We ran HSE06@PBE on lithium tantalum niobium oxide (Li₂TaNbO₆) [R3] and found that its calculated VBM–CBM gap is 5.46 eV. We ran PBE on InGaY2N4 [P-42m] (+1.5% biaxial strain in the (100) plane, other dimensions held) and found that its calculated VBM–CBM gap is 0.42 eV. When strontium cadmium zinc arsenide (SrCdZnAs₂) [P3m1] (+3% biaxial strain in the (0001) plane) is calculated with PBEsol, the calculated VBM–CBM gap is 0.00 eV. We ran optB88-vdW on molybdenum tin sulfide (MoSn₂S₆) [C2/m] (-1% uniaxial strain along [100]) and found that its calculated VBM–CBM gap is 0.00 eV. We ran HSE06 on SiSn [F-43m] and found that its calculated VBM–CBM gap is 1.00 eV. When Hf₂S₃Se [P3m1] is calculated with optB88-vdW, the calculated VBM–CBM gap is 0.53 eV. We ran HSE06 on YAl3N4 [P3m1] (on the lattice of InAl3N4) and found that its calculated VBM–CBM gap is 3.47 eV. Experimentally, GeSe2 (amorphous) has an optical gap of 2.24 eV (298 K, approximate). When GeSe2 [Fdd2] is calculated with HSE06@PBE, the calculated VBM–CBM gap is 2.24 eV. When N4Sn3 (γ, spinel, Fd-3m) is measured, the band gap is 1.55 eV. When β-N₄Sn₃ is calculated with LDA, the calculated VBM–CBM gap is 0.63 eV. When scandium gallium nitride (Sc₂GaN₃) [Immm] (at 20 GPa) is calculated with PBEsol, the calculated VBM–CBM gap is 0.68 eV. We ran r2SCAN+rVV10 on indium aluminum oxide (InAlO₃) [P6₃/mmc] and found that its calculated VBM–CBM gap is 2.72 eV. When the Ru-Cu-Al compound RuCuAl₁₂ [Amm2] (at 10 GPa) is calculated with LDA, the calculated VBM–CBM gap is 0.00 eV. When CuInW2O8 [P2] is calculated with revPBE, the calculated VBM–CBM gap is 0.65 eV. Experimentally, In0.5Ga0.5N (alloy, wurtzite, P63mc) has a band gap of 1.75 eV (film, 295 K, optical absorption). We ran PBEsol on indium gallium nitride (InGaN₂) [Cm] and found that its calculated VBM–CBM gap is 0.43 eV. When ZrGeTe (P4/nmm) is measured, the band gap is 0 eV (tetragonal ZrSiS-type (PbFCl-type), metallic, no gap). When ZrGeTe [P4/nmm] is calculated with HSE06, the calculated VBM–CBM gap is 0.00 eV. When CdHg₆Se₂Te₅ [R3m] is calculated with PW91, the calculated VBM–CBM gap is 0.00 eV. When WMoS2Se2 (alloy, P63/mmc) is measured, the optical gap is 1.74 eV (nanostructure, UV-Vis absorbance). We ran GW (G0W0@PBEsol) on WMoS2Se2 [P-6m2] and found that its calculated VBM–CBM gap is 1.04 eV. Measurements on unstrained S2Sn (P-3m1) find a band gap of 2.28 eV (single crystal, XPS and inverse photoemission). We ran GW (G0W0@PBE) on 2H-S₂Sn (-1.2% biaxial strain in the (0001) plane) and found that its calculated VBM–CBM gap is 2.20 eV. We ran PBE on Pt2PbSi [Pmc21] and found that its calculated VBM–CBM gap is 0.00 eV. When lead hafnium zirconium oxide (Pb₃HfZr₂O₉) [P4/mmm] (on the lattice of Ba3HfZr2O9) is calculated with mBJ, the calculated VBM–CBM gap is 3.33 eV. When CCrP [R-3m] is calculated with rev-vdW-DF2, the calculated VBM–CBM gap is 0.00 eV. We ran r2SCAN on MoReS₂Se₂ [P-6m2] (+1% biaxial strain in the (0001) plane) and found that its calculated VBM–CBM gap is 0.00 eV. When matlockite-type BaFCl [P4/nmm] (-0.5% uniaxial strain along [110]) is calculated with r2SCAN, the calculated VBM–CBM gap is 5.98 eV. When the Ti-Ag-Al compound Ti₂AgAl₅ [P2] is calculated with PBEsol, the calculated VBM–CBM gap is 0.00 eV.